Simulation summary

We ran r2SCAN meta-GGA on Li2Si2S5 in I-4, tetragonal and found that its mean atomic volume is 31.7 Å³/atom.
When KNiCrF6 in F-43m, cubic is calculated with DFT (PBE), the mean atomic volume is 13.8 Å³/atom.
We ran r2SCAN meta-GGA on Na3FeP2 in Ibam and found that its mean atomic volume is 21.2 Å³/atom.
We ran r2SCAN meta-GGA on Si3N4 in P-43m, cubic and found that its mean atomic volume is 9.8 Å³/atom. As measured, Si3N4 (P63/m) has a volume of 10.39 Å³/atom (200 K, diffraction).
When LaBiO2Cl2 in P4/nmm, tetragonal is calculated with r2SCANh, the mean atomic volume is 19.2 Å³/atom.
We ran r2SCAN+D4 on BOF in Amm2, orthorhombic and found that its mean atomic volume is 10.6 Å³/atom.
When NaMn2O3(OH) in P21/m is calculated with r2SCAN+U+rVV10, the mean atomic volume is 9.9 Å³/atom.
We ran r2SCAN+rVV10 on Ba3Mn9Sb2As6 in I4mm, tetragonal and found that its mean atomic volume is 22.8 Å³/atom.
When TlS in R-3m is calculated with r2SCAN meta-GGA, the mean atomic volume is 25.3 Å³/atom. As measured, TlS (I4/mcm) has a volume of 25.76 Å³/atom (diffraction).
When NaMnPO4·3H2O in P3, trigonal is calculated with r2SCAN meta-GGA, the mean atomic volume is 8.5 Å³/atom.
We ran r2SCAN meta-GGA on Lu2ThPd2 in R-3, rhombohedral and found that its mean atomic volume is 23.8 Å³/atom.
When CoPS in Pca21 is calculated with r2SCAN meta-GGA, the mean atomic volume is 13.2 Å³/atom.
We ran r2SCAN meta-GGA on BaSb2O6 in P6_3/mcm, hexagonal and found that its mean atomic volume is 15.8 Å³/atom. In the lab, BaSb2O6 (P-31m) shows a volume of 15.59 Å³/atom (294 K, diffraction).
We ran DFT (PBE) on K3CrO8 in I-42m, tetragonal and found that its mean atomic volume is 15.1 Å³/atom. When it is measured, the volume is 14.14 Å³/atom (173 K, diffraction).
We ran r2SCAN meta-GGA on Zr2Cu4Zn in R-3m, rhombohedral and found that its mean atomic volume is 15.2 Å³/atom.
We ran rev-vdW-DF2 on NaHCl2 in P6_3/mmc, hexagonal and found that its mean atomic volume is 23.6 Å³/atom.
We ran r2SCAN meta-GGA on Ag2ZnSiO4 in Pc and found that its mean atomic volume is 13.0 Å³/atom. In the lab, Ag2ZnSiO4 (Pc) shows a volume of 12.98 Å³/atom (diffraction).
We ran r2SCAN meta-GGA on NaMg2Pt in Fm-3m, cubic and found that its mean atomic volume is 18.0 Å³/atom.
When Cs4MgP2 in R-3m, rhombohedral is calculated with r2SCAN+rVV10, the mean atomic volume is 44.9 Å³/atom.
We ran DFT (PBE) on Rb3BO3 in R-3c, rhombohedral and found that its mean atomic volume is 25.3 Å³/atom.
We ran r2SCAN meta-GGA on BaMnZnP2 in P4_2/mmc, tetragonal and found that its mean atomic volume is 21.3 Å³/atom.
When WReB in C2/m, monoclinic is calculated with r2SCAN meta-GGA, the mean atomic volume is 11.9 Å³/atom.
We ran r2SCAN meta-GGA on Mn3RhPd2As3 in Amm2 and found that its mean atomic volume is 15.8 Å³/atom.
We ran r2SCAN meta-GGA on TcP in Pnma, orthorhombic and found that its mean atomic volume is 13.5 Å³/atom.